When PtK2Sb2(100) in Cmcm, no. 63 (6.9 Å thick layer) is calculated with mBEEF, the ionization potential is 2.75 eV.

When Ti incorporated on the Sb sublattice (Ti_Sb) in BiSbSe2Te in R3m, no. 160 (doped with 25% titanium) is calculated with DFT-LDA (remark: doubtful: the moment doesn't fit the electron count, so bands are partly filled on this k-mesh), the calculated largest gap near E_F is 0.579 eV and the calculated energy separation between the highest filled and lowest empty states is 0.000 eV. In experiments on undoped BiSbSe2Te (alloy, R-3m), the band gap is 0.26 eV (5 K, onset of infrared transmittance).

We ran HSE06 hybrid DFT on neutral antisite Pd on the La sublattice (Pd_La) in InPdLa in P31m, no. 157 (27-atom supercell) and found that its density of states within about 0.4 eV of the Fermi energy is 0.529 states/eV per atom.

We ran MS-B86bl on Mn incorporated on the Cr sublattice (Mn_Cr) in CuAl2-type dichromium boride (1 in every 16 substituted) and found that its density of states within about 0.4 eV of the Fermi energy is 0.767 states/eV per atom.

We ran DFT-LDA on a (100)-oriented surface of BaS3 (barium trisulfide) in Aea2, no. 41 (13.7 Å thick layer) (remark: doubtful: it includes the strain energy of another functional's geometry) and found that its surface energy is 0.35 J/m^2.

When Ge substituting for As in Al3AsSb2 in I-4m2 (1 in 9) is calculated with SCAN+rVV10 (remark: doubtful), the net spin magnetisation per cell is 0.249 μ_B and the max. atomic spin moment m_s is 0.035 μ_B.

We ran DFT (PBEsol) on Pb incorporated on the Al sublattice (Pb_Al) in G-phase Al12Mn (1 in every 24 substituted) and found that its substitution energy E_sub is 1.41 eV.

We ran MN15 on a neutral Al vacancy (V_Al) (site 3 of 4) in Al2InScN4 in P3m1, no. 156 (48-atom supercell) (remark: doubtful) and found that its calculated largest gap near E_F is 2.446 eV.

We ran r2SCAN meta-GGA on Pb incorporated on the In sublattice (Pb_In) (6-fold site) in Bi3In3S8 in R-3m, no. 166 (1 in every 6 substituted) and found that its substitution energy E_sub is -0.33 eV.

When Cu4YLa3S4Te4 in P1, no. 1 is calculated with PET-MAD-S 1.6+D3(BJ) (machine-learned potential), the ΔH_f is -1.52 eV/atom.

When Pd3CoV12 in Fm-3, no. 202 is calculated with DFT (PBEsol), the ΔH_f is -0.18 eV/atom.

We ran HSE06 hybrid DFT on GaAl3In2P4As2 in C2, no. 5 and found that its bulk elastic modulus is 78 GPa.

When InAl3P2Sb2 in C2 is calculated with HSE06 hybrid DFT, the harmonic average of the effective mass of holes over crystal directions is 0.261 mₑ.

When a sheet of YInI6 in C2 (1 layer) is calculated with MS1 (remark: doubtful: it includes the strain energy of another functional's geometry), the ΔH_f is -1.11 eV/atom.

We ran DFT-LDA on PbZnSe2 in P4/mmm, no. 123 and found that its density of states within about 0.4 eV of the Fermi energy is 0.234 states/eV per atom, its G_Hill is 27.80 GPa, its modulus of elasticity (Hill average) is 73.19 GPa, its Poisson's ratio (Hill) is 0.316, its longitudinal sound velocity v_l (polycrystalline) is 3.675 km s⁻¹ and its shear sound speed (polycrystalline) is 1.905 km s⁻¹.

We ran r2SCAN meta-GGA on Ni3AlTe4 in I-42m and found that its ΔH_f is -0.20 eV/atom.